## In1 Pt3 in P6_3/mmc
r2SCAN results
E_f: -0.4 eV per atom

## chalcopyrite CuAlS2 in I-42d, +2% uniaxial strain along [001]
PBEsol results
calculated bandgap: 1.7 eV
measured: unstrained CuAlS2 (chalcopyrite, I-42d): band gap = 3.5 eV

## ordered Cu2SnSTe0.5Se1.5 in P1
MACE-MPA-0 (machine-learned potential) results
incompressibility: 50 GPa

## Al8PAs3Sb4 in R3m
HISS+SOC results
calculated bandgap: 1.0 eV

## Ag5 Ba2 Bi1 S1 Se5 in Cm
PET-MAD-S 1.6+D3(BJ) (machine-learned potential) results
Voigt–Reuss–Hill shear modulus: 19.31 GPa
Hill Young's modulus E_H: 51.39 GPa
maximum phonon frequency at Γ (simulation cell): 226.1 1/cm
mixing enthalpy with respect to C2/m Ba2Ag5BiS6 and C2/m Ba2Ag5BiSe6: 2.233 meV atom⁻¹
Poisson's ratio (Voigt–Reuss–Hill average): 0.331
longitudinal wave velocity of the polycrystalline aggregate: 3.348 km s⁻¹

## rocksalt indium arsenide in Fm-3m
PBEsol results
density of states within about 0.4 eV of the Fermi energy: 0.514 states/eV per atom

## Sr2AlAu in Amm2
r2SCAN results
ρ_calc: 5.219 g/cm^3
average nearest-neighbor distance: 2.922 Å
lattice constant a: 4.579 Å
cell parameter along the b axis: 4.991 Å
unit-cell edge length c: 11.11 Å
mean bond length between the Al site and its 2 nearest neighbours: 2.538 Å

## Ga1 Se3 Sn1 in P-31m, (0001)-plane biaxial strain: +0.75%
rVV10 results
calculated bandgap: 0.0 eV

## Ge1 N1 Ti2 in P6_3/mmc
HSE06 results
E_f: -1.3 eV per atom

## ordered Zn0.2Cd0.8S0.4Se0.6 in R3m, +2% equibiaxial strain in (0001), other strain components zero
Stillinger-Weber (force field) results
E_strained − E_unstrained: 9.294 meV atom⁻¹
mean in-plane stress σ_∥ (positive = tensile): 2.834 GPa

## HfSnO4 in Cmmm
r2SCAN results
low-frequency dielectric constant: 16

## Ga2 La1 Ni4 Zr1 in P-6m2
PBEsol results
softest optical mode frequency at q = 0 (negative if unstable): 43.78 1/cm
phonon-limited basal-plane resistivity at room temperature: 26.15 μΩ-cm
phonon-limited resistivity along the c axis at room temperature: 107.8 μΩ-cm
λ_ep: 0.520
conduction-electron mean free path at room temperature: 4.593 nm

## La1 Pd2 Y1 in P4/mmm
LDA results
calculated bandgap: 0.0 eV

## Ag2 Si1 Te3 in C2/c
PET-OMat-S (machine-learned potential) results
softest optical mode frequency at q = 0 (negative if unstable): -47.89 1/cm

## strontium metatantalate in P4/mmm
r2SCAN+rVV10 results
mean atomic volume: 14 A^3/atom
measured: SrTa2O6 (Pnma): volume = 13.12 Å³/atom (diffraction)

## C1 Si7 in Pm
HSE06 results
softest optical mode frequency at q = 0 (negative if unstable): 83.45 1/cm